{"compound": "WTiLi2O6", "space_group": "#83", "method": "PBE+U", "theoretical direct band gap [eV]": 2.062}
{"compound": "trigonal Se", "observed": "smallest direct gap = 1.95 eV (at an unstated temperature)", "method": "r2SCAN+D3(BJ)", "theoretical direct band gap [eV]": 1.265}
{"compound": "GeSi5C2", "space_group": "R3m", "system": "+2% biaxial strain in the (0001) plane", "method": "GFN1-xTB (tight binding)", "remark": "doubtful: it relaxed to a cell whose proportions differ from the given one's by over 8%", "theoretical direct band gap [eV]": 0.622}
{"compound": "TiSSe", "space_group": "#12", "system": "on the lattice of HfSSe", "method": "optB86b-vdW", "remark": "doubtful: the gap is so narrow that the bands may be crossed or inverted", "theoretical direct band gap [eV]": 0.255}
{"compound": "Sn2TiSe6", "system": "two-dimensional structure", "method": "LAK", "remark": "doubtful: the result may owe much to the strain of another method's geometry", "theoretical direct band gap [eV]": 0.789}
{"compound": "SnHf5N8", "space_group": "F-43m", "method": "HSE06@PBE", "theoretical direct band gap [eV]": 2.005}
{"compound": "GaIn3N4", "space_group": "#7", "method": "HSE03", "theoretical direct band gap [eV]": 0.886}
{"compound": "BiSc2SbSe4Te2", "system": "two-dimensional structure", "method": "r²SCAN", "theoretical direct band gap [eV]": 1.633}
{"compound": "In8P7As", "space_group": "#42", "system": "-1% biaxial strain in the (001) plane", "method": "GGA-PBEsol", "theoretical direct band gap [eV]": 0.441}
{"compound": "InCsCl2", "space_group": "#63", "method": "HSE06@PBE", "theoretical direct band gap [eV]": 2.678}
{"compound": "GeSiO4", "space_group": "#65", "system": "+1% uniaxial strain along [010]", "method": "GW (G₀W₀@PBEsol)", "theoretical direct band gap [eV]": 4.975}
{"compound": "ZrHfSe4", "space_group": "#59", "method": "PBE0@PBE", "theoretical direct band gap [eV]": 1.856}
{"compound": "TiSi3C4", "space_group": "P3m1", "method": "GGA-PBE", "theoretical direct band gap [eV]": 1.099}
{"compound": "In2SeS", "space_group": "#187", "method": "GW (G₀W₀@PBE)", "theoretical direct band gap [eV]": 1.096}
{"compound": "B2 RbI", "observed": "RbI (rocksalt, Fm-3m): band gap = 6.1 eV", "method": "HSE06@PBE", "theoretical direct band gap [eV]": 4.466}
{"compound": "BiNaS2", "space_group": "#166", "observed": "BiNaS2 (alloy, Fm-3m): band gap = 1.4 eV (nanostructure, optical absorption)", "method": "PW91", "theoretical direct band gap [eV]": 1.579}